r2SCAN gives L21 LuCo<sub>2</sub>Sn a mean atomic volume of 16.1 Å^3/atom. r2SCAN predicts that the (11-1) surface of Na2CaMo6Se8 (P1) has a specific surface energy of 0.45 J m⁻². r2SCAN gives NiSi4B28As30 (R3m) a ρ<sub>calc</sub> of 5.08 g cm⁻³ and an atomisation energy per atom of 4.56 eV atom⁻¹. HSE06 gives NaScSe<sub>2</sub> (No. 166) a net magnetic moment μ of 0.00 μB/atom. r2SCAN predicts that Ba<sub>2</sub>As<sub>7</sub>Br (No. 11) has a mean atomic volume of 29.6 Å^3/atom. r²SCAN+D4 gives AlSi<sub>2</sub>Te (No. 164) a formation energy of -0.21 eV atom⁻¹. r²SCAN+rVV10 predicts that AgRhS<sub>2</sub> (No. 194) has a ρ<sub>calc</sub> of 5.99 g cm⁻³, a decomposition energy ΔE<sub>d</sub> (compound minus competing phases) of -4 meV per atom and an atomisation energy per atom of 4.24 eV atom⁻¹. r²SCAN+rVV10 predicts that CsZr<sub>6</sub>GaSi<sub>9</sub>Te<sub>2</sub> (No. 115) has a mean atomic volume of 19.7 Å^3/atom. r2SCAN gives WTeS (No. 186) a ρ<sub>calc</sub> of 8.53 g cm⁻³, a decomposition energy ΔE<sub>d</sub> (compound minus competing phases) of 90 meV per atom and an atomisation energy per atom of 4.82 eV atom⁻¹. r2SCAN predicts that BaCa<sub>2</sub>H<sub>6</sub> (10-10) (No. 189) has a specific surface energy of 0.47 J m⁻². HSE06 gives inverse perovskite Ba<sub>3</sub>SiO a mean atomic volume of 30.8 Å^3/atom. PBEsol predicts that TaV2In2C2 (P-3m1) has a mean atomic volume of 14.0 Å^3/atom. r2SCAN predicts that monazite-type LaAsO<sub>4</sub> has a modulus of rigidity of 47 GPa and an E-modulus of 123 GPa. r²SCANh predicts that BaThAlP3 (Pnma) has a net magnetic moment μ of 0.00 μB/atom. HSEsol gives CuAl31Sn16Te16 (P2) a formation energy of -0.15 eV atom⁻¹. r²SCAN+rVV10 gives Sn (Ia-3) a net magnetic moment μ of 0.00 μB/atom. a learned potential, on a structure that the potential relaxed and DFT didn't gives MoGa<sub>2</sub>Al<sub>2</sub> (No. 224) a MLIP-relaxed volume (no DFT relaxation) of 19.95 Å^3/atom, a MLIP formation energy (MLIP-relaxed structure, no DFT relaxation) of -0.119 eV atom⁻¹ and an energy relative to competing phases from a machine-learning potential, on a geometry optimized with the potential but not with DFT of 127 meV per atom. r2SCAN predicts that TaSbO<sub>5</sub> (No. 9) has a mean atomic volume of 11.8 Å^3/atom. r2SCAN predicts that Li<sub>8</sub>Ti<sub>12</sub>B<sub>32</sub>Br (No. 166) has an area-weighted mean surface energy from the Wulff construction of 0.55 J m⁻², a relative area of the most exposed facet family in the Wulff construction of 85 %, a flatness of the crystal's equilibrium form of 12.77, a Wulff shape elongation of 1 and a sphericity of the Wulff shape of 0.39. r²SCAN+U gives NiCr<sub>2</sub>O<sub>7</sub> (No. 4) a ρ<sub>calc</sub> of 3.05 g cm⁻³ and a decomposition energy ΔE<sub>d</sub> (compound minus competing phases) of 33 meV per atom. a hybrid's calculation of manganese's light (HSE06 ΔSCF on r²SCAN+U's structure, scaled to measurement) predicts that double perovskite Ca<sub>2</sub>AlTaO<sub>6</sub> (ion: Mn2+, site: Ca) has an E<sub>em</sub>(Mn²⁺) of 2.04 eV. r2SCAN predicts that BeGa<sub>2</sub>SiN<sub>4</sub> (No. 33) has a theoretical VBM–CBM gap of 4.10 eV. HSE06 predicts that Ga7AlAs8 (F-43m) has a theoretical VBM–CBM gap of 1.55 eV. HSE06, as a correction to r²SCAN+rVV10 predicts that Hg<sub>2</sub>SO<sub>3</sub>F<sub>4</sub> (100) (No. 14) has a HSE06 ionization potential of the most stable surface of 9.22 eV and an electron affinity χ calculated with HSE06 of 6.02 eV.